Computed values

Q: What does r2SCAN+SOC give for HfTiAl2 [P4/mmm] (+4.5% shear strain between [001] and [110])?
A: The density of states within about 0.2 eV of the Fermi level is 0.728 states/eV per atom, the mean Fermi velocity is 4.432 10⁵ m/s, the energy relative to the unstrained cell is 12.81 meV/atom and the shear stress is 5.228 GPa.

Q: What does r2SCAN give for Pb₂Zn₃S₂Se₃ [R3m] (remark: without LO-TO splitting)?
A: The top optical phonon is 276 cm-1.

Q: What does HISS give for CaPtSn [P4/nmm]?
A: The volume is 24.5 Å³/atom.

Q: What does PBEsol give for Al₂B₆N₅P₃ [P3m1] (-3% equibiaxial strain in (0001))?
A: The energy relative to the unstrained cell is 25.88 meV/atom and the mean in-plane stress, positive in tension is -15.19 GPa.

Task: estimate the r2SCAN result for Hf2Ta3VC4 [C2].
Answer: density 12.45 g/cm³, mean distance to the nearest neighbour 2.144 Å, lattice constant a 5.321 Å, lattice constant b 9.816 Å, lattice constant c 5.321 Å and β of the conventional cell 106.6 °

Q: What does PBEsol give for Ag₂InScSe₃S [P1]?
A: The bulk modulus is 54 GPa.

Q: What does r2SCAN+SOC give for AgCu₅ [P4/mmm]?
A: The density of states within about 0.2 eV of the Fermi level is 0.289 states/eV per atom.

Q: What does MACE-MPA-0 (machine-learned potential) give for Mg₂Sc₆O [Fm3̄m]?
A: The energy of formation is -0.67 eV/atom.

Task: estimate the HSEsol result for Cs₂SrMnI₄Br₂ [I4/mmm].
Answer: mean electron mass 0.41 m_e

Q: What does GFN1-xTB (tight binding) give for Al₄NP₂As [Cm]?
A: The lowest optical phonon at the zone centre (negative if imaginary) is 67.63 cm⁻¹.

Task: estimate the HSE06 result for CaAgGe [P6₃/mmc].
Answer: calculated band gap 0.00 eV

Task: estimate the r2SCAN result for V₂Ag₃Zn [P4/mmm] (in the unit cell of V₂Pt₃Zn).
Answer: resistivity times mean free path, ρλ (along c) 20.07 10⁻¹⁶ Ω m²

Task: estimate the PET-OMAD-S (machine-learned potential) result for KTaO3 [Pm-3m].
Answer: volume 12.7 Å³/atom
In the lab, it shows a volume of 12.69 Å³/atom (298 K, diffraction).

Task: estimate the SCAN result for L12 NbCo3 [Pm-3m].
Answer: density of states within about 0.2 eV of the Fermi level 0.671 states/eV per atom and mean Fermi velocity 3.102 10⁵ m/s

Task: estimate the PBEsol+SOC result for BaVNiP2 [I-4m2] (+1.6% biaxial strain in the (110) plane).
Answer: density of states within about 0.2 eV of the Fermi level 0.452 states/eV per atom, largest spin moment on one atom 0.947 μB and largest orbital moment on one atom, in size 0.005 μB

Task: estimate the PBEsol result for V₂MoCo₉ [P3̄m1].
Answer: density of states within about 0.4 eV of the Fermi level 0.954 states/eV per atom, shear modulus (Hill average) 170.1 GPa, Young's modulus (Hill average) 425.4 GPa, highest zone-centre vibration of the computed cell 315.4 cm⁻¹, energy of mixing from VCo3 and MoCo3 in the Pm-3m structure -0.798 meV/atom and Poisson's ratio (Hill average) 0.250

Q: What does SevenNet-0 (machine-learned potential) give for Ba₂MgTe₂I₂ [I4/mmm]?
A: The volume is 40.7 Å³/atom.

Q: What does r2SCAN give for MgPd₅ [P6̄2m]?
A: The calculated band gap is 0.00 eV.

Task: estimate the PBEsol result for ZrRuSi2 [R-3m] (remark: without LO-TO splitting).
Answer: top optical phonon 383 cm-1

Q: What does r2SCAN give for RhSn [P6₃/mmc]?
A: The volume is 19.0 Å³/atom.
Experiment gives RhSn (P213) a volume of 16.90 Å³/atom (diffraction).

Task: estimate the PBEsol result for HfZr₂SiO₈ [I4̄2m] (under 20 GPa).
Answer: calculated smallest direct gap 4.597 eV

Task: estimate the BLYP result for Al3B2P3Sb2 [R3m].
Answer: density of states within about 0.2 eV of the Fermi level 0.113 states/eV per atom

Q: What does r2SCAN+rVV10 give for InBNAs [Amm2]?
A: The energy of formation is -0.19 eV/atom.

Task: estimate the LDA result for TaNb [Fd3̄m].
Answer: energy of formation 0.00 eV/atom